## Ta₂MoSi₆ (Immm, #71)
PET-OMat-S (machine-learned potential) results
B_0: 184 GPa

## MoSiC₂ (P-4m2, #115)
MACE-MPA-0 (machine-learned potential) results
B_0: 154 GPa

## In2AlPSb2 (P3m1)
PET-OMAD-S (machine-learned potential) results
B_0: 50 GPa

## AuZn₃ (Pm-3m, #221)
PBE results
B_0: 94 GPa

## ZrNi3 (Pm-3m), on the lattice of TiNi3
PBEsol results
B_0: 306 GPa

## RuNiSi4 (P4/mmm)
PET-OMat-S (machine-learned potential) results
B_0: 152 GPa

## ZrGeO4 (Pmn21)
MACE-MPA-0+D3(BJ) (machine-learned potential) results
B_0: 201 GPa
experiment: ZrGeO4 (I41/a): bulk modulus 238 GPa (high-pressure angle-dispersive powder X-ray diffraction)

## ZnSiO3 (R3c)
rigid-ion Morse (force field) results
B_0: 190 GPa
experiment: ZnSiO3 (ilmenite): bulk modulus 216 GPa (K' assumed 4, static compression XRD)

## GeSSe (P3m1)
PET-MAD-S 1.6+D3(BJ) (machine-learned potential) results
B_0: 40 GPa

## Sn₃SSeTe (P3m1, #156), in the Pb₃SSeTe lattice
SevenNet-l3i5 (machine-learned potential) results
B_0: 22 GPa

## rock salt TaC
optB88-vdW results
B_0: 325 GPa
experiment: bulk modulus 330 GPa

## IrNi3Si4 (Pmc21)
SevenNet-l3i5 (machine-learned potential) results
B_0: 173 GPa

## TaRuN2 (P3m1)
PET-MAD-S 1.6 (machine-learned potential) results
B_0: 226 GPa

## LiCl (P6₃mc, #186)
PBEsol+U results
B_0: 26 GPa
experiment: LiCl (rocksalt, Fm-3m): bulk modulus 29.8 GPa (293 K)

## RhAl (Pm-3m, #221), in the CoAl lattice
MACE-MPA-0 (machine-learned potential) results
B_0: 376 GPa

## Ba₃Hf₂Te₇ (I4/mmm, #139)
PET-MAD-S 1.6 (machine-learned potential) results
B_0: 42 GPa

## TiCoAl₂ (R3m, #160)
EAM (force field) results
remark: doubtful: it relaxed to a cell whose proportions differ from the given one's by over 8%
B_0: 91 GPa

## CSi₁₁ (P3m1, #156)
MACE-MPA-0 (machine-learned potential) results
B_0: 88 GPa

## RbBi2 (Fd-3m)
r2SCAN+D3(BJ) results
B_0: 33 GPa

## In₅AlP₄As₂ (P3m1, #156)
MACE-MPA-0 (machine-learned potential) results
B_0: 63 GPa

## PbSnSe₂ (P4/mmm, #123)
PBE results
B_0: 48 GPa

## RbAgF3 (Pm-3m), started as Pm-3m
r²SCAN results
B_0: 69 GPa

## Hg₄STe₃ (Pmm2, #25)
PBEsol results
B_0: 45 GPa

## Fe₄SbAs (P4mm, #99)
PET-OMat-S (machine-learned potential) results
B_0: 106 GPa

## CoPdPt₂Ni₄ (Pmmm, #47)
EAM (force field) results
B_0: 201 GPa

## SrAl₂Ag (P4/mmm, #123)
PBEsol results
B_0: 55 GPa

## loellingite FeAs₂
PET-MAD-S 1.6 (machine-learned potential) results
B_0: 137 GPa

## Sr₃PCl₃ (Pm-3m, #221)
PET-OMat-S (machine-learned potential) results
B_0: 34 GPa

## K₂AgFeH₆ (P4/mmm, #123)
PET-OMat-S (machine-learned potential) results
B_0: 33 GPa

## α-Sn (Fd-3m)
rev-vdW-DF2 results
B_0: 38 GPa
experiment: bulk modulus 42.6 GPa (α (diamond cubic))

## H₂CuSiO₄ (Pm, #6)
MACE-MPA-0 (machine-learned potential) results
B_0: 77 GPa

## Sc₅InN₆ (C2/m, #12)
PBEsol results
B_0: 207 GPa